- HfNbC₂ (space group P4/mmm): DFT-r2SCAN elastic constant C13 124.6 GPa, elastic constant C33 604.2 GPa, elastic constant C44 188.6 GPa, Voigt-Reuss-Hill Poisson ratio ν_VRH 0.206, polycrystalline longitudinal elastic wave velocity vl 7.328 km s⁻¹, isotropic aggregate VS 4.458 km s⁻¹
- BaSnO₂ (space group P4mm): optB88-vdW elastic constant C13 43.77 GPa, elastic constant C33 45.68 GPa, elastic constant C44 19.89 GPa, Voigt-Reuss-Hill Poisson ratio ν_VRH 0.342
- HfSiC2 (space group P63mc): DFT-PBEsol elastic constant C13 127.8 GPa, elastic constant C33 266.3 GPa, elastic constant C44 29.94 GPa, Voigt-Reuss-Hill Poisson ratio ν_VRH 0.354, polycrystalline longitudinal elastic wave velocity vl 5.809 km s⁻¹, isotropic aggregate VS 2.762 km s⁻¹
- NiAl (nickel monoaluminide) (space group R3̄m): DFT-PBEsol elastic constant C13 92.47 GPa, elastic constant C33 352.8 GPa, elastic constant C44 68.97 GPa, Voigt-Reuss-Hill Poisson ratio ν_VRH 0.313, polycrystalline longitudinal elastic wave velocity vl 6.483 km s⁻¹, isotropic aggregate VS 3.385 km s⁻¹ [experiment: NiAl (Pm-3m): Poisson's ratio 0.31 (single crystal, aggregate average of measured single-crystal constants)]